Computed values

formula; space group; case; experimental value; functional; calculated E_gap [eV]
BaSnO3; R-3c; on the lattice of PbSnO3; unstrained BaSnO3 (perovskite, Pm-3m): band gap = 3.1 eV; GW (G0W0@PBE); 2.97
WNb2Mo3; Cmmm; -; -; WC; 0.00
chalcopyrite zinc germanium phosphide; I-42d; ε_biax = -1% in the (001) plane; unstrained ZnGeP2 (I-42d): band gap = 2.0 eV (single crystal, absorption edge and electroreflectance); r2SCAN; 1.42
Ba2SeH2; I4/mmm; +1% biaxial strain in the (100) plane, other dimensions held; -; r2SCAN; 2.43
chalcopyrite zinc germanium arsenide; -; ε_biax = +1.2% in the (110) plane; unstrained ZnGeAs2 (I-42d): band gap = 1.15 eV; LC-ωPBE; 5.61
zinc-blende boron phosphide; F-43m; -; band gap = 2.1 eV; GLLB-SC; 1.83
Al2CuHf; C2/m; -; -; HSE06; 0.00
C40 CrSi2; P6222; -2.4% uniaxial strain along [0001]; unstrained CrSi2 (C40, P6222): band gap = 0.35 eV (single crystal); PBE0-1/3; 2.72
AgHfPd; P4/nmm; -; -; HSEsol; 0.00
chalcopyrite magnesium silicon phosphide; -; uniaxial strain ε = +2% along [110]; unstrained MgSiP2 (chalcopyrite, I-42d): band gap = 2.03 eV (298 K, pseudodirect, E perpendicular to c, photoconductivity); DD-r²SCANH; 2.13
Li6SbAs; P4/mmm; 1 + 1 superlattice; -; HSE06; 1.39
MgPt2Ti2; Immm; -; -; WC; 0.00